Computed values

1. ordered Cd0.5Hg0.5S0.5Se0.5 (Cm, no. 8): DFT-LDA computed band gap 0.00 eV
2. LaAgZn2 intermetallic (Pnma, no. 62), (100) surface plane, slab thickness = 10.5 Å: r2SCAN+SOC computed band gap 0.00 eV
3. YWN3 (Ama2): HSEsol computed band gap 2.45 eV
4. ordered BiOBr0.5I0.5 (P4mm, no. 99): mTASK computed band gap 2.73 eV [measured: BiOBr0.5I0.5 (alloy, P4/nmm): band gap = 1.86 eV (optical absorption edge)]
5. TaScN2O (Ima2, no. 46): r2SCANh computed band gap 1.91 eV
6. ordered TiS0.5Te1.5 (Pm, no. 6), 2D form, 1-layer: rMS-RPBEl computed band gap 0.00 eV
7. Ir2RhAl8 intermetallic, film with its surfaces parallel to the (001) planes, ~11 Å thick, indexed on the ordered crystal's axes, outermost Al replaced by Pt: HSEsol computed band gap 0.00 eV
8. ZrGa2Al3 intermetallic, film with its surfaces parallel to the (001) planes, with a thickness of about 12 Å, orientation given in the ordered crystal's own axes: HISS computed band gap 0.00 eV
9. AlGeP (P3m1): HSEsol computed band gap 1.23 eV
10. ordered Hf2.5Ti1.5Zn (Amm2, no. 38): DFT (r2SCAN) computed band gap 0.00 eV
11. AgRbH2Br4 (I222, no. 23), (100) surface plane, slab thickness = 9.2 Å: DFT-LDA computed band gap 2.05 eV
12. ordered Zr0.5Ti2.5Sn (Pmm2, no. 25): DFT (PBEsol) computed band gap 0.00 eV
13. Cu2K2Cs8O4TeS (I4/mmm, no. 139): hybrid DFT (HSE06) computed band gap 2.11 eV
14. ordered In0.5Ga0.5Se (P3m1, no. 156), 2D form, 1-layer: HSE06@PBE computed band gap 2.32 eV
15. La2CoPtGe4 (lanthanum cobalt platinum germanide) (Amm2, no. 38), (010) surface plane, slab thickness = 6.4 Å: DFT (PBEsol) computed band gap 0.00 eV
16. Ti2TaRu6Al3 (P-3m1), (10-10) surface, 3.7 Å film: r2SCAN+SOC computed band gap 0.00 eV